First-principles data

Q: What does PET-OMat-S (machine-learned potential) give for trigonal AuNiIn<sub>2</sub> [P3m1]?
A: The cell volume per atom is 20.1 A^3/atom.

Q: What does r²SCAN give for Pb2FeNbO6 [Fm-3m] (remark: not the ground state)?
A: The cell volume per atom is 12.8 A^3/atom.

Task: estimate the GGA-PBEsol result for orthorhombic ordered Mg<sub>0.2</sub>Cd<sub>0.4</sub>Hg<sub>0.4</sub>Te [Imm2].
Answer: cell volume per atom 34.2 A^3/atom

Q: What does TM give for FePdNi2N [P4/mmm]?
A: The cell volume per atom is 10.8 A^3/atom.

Task: estimate the rev-vdW-DF2 result for Sn2Pt3S5Se5 [P3m1].
Answer: cell volume per atom 21.5 A^3/atom

Q: What does r²SCAN+D3(BJ) give for C5H4Br2OS2 [C2/c] (at 1 GPa)?
A: The cell volume per atom is 13.9 A^3/atom.
Measurements on C5H4Br2OS2 (C2/c) at ambient pressure find a volume of 15.00 Å³/atom (100 K, diffraction).

Task: estimate the GGA-PBEsol result for monoclinic WPt<sub>2</sub>S<sub>4</sub>Te<sub>2</sub> [C2/m].
Answer: cell volume per atom 21.2 A^3/atom

Q: What does r²SCAN give for Sr2HfPbSe6 [P4mm]?
A: The cell volume per atom is 30.8 A^3/atom.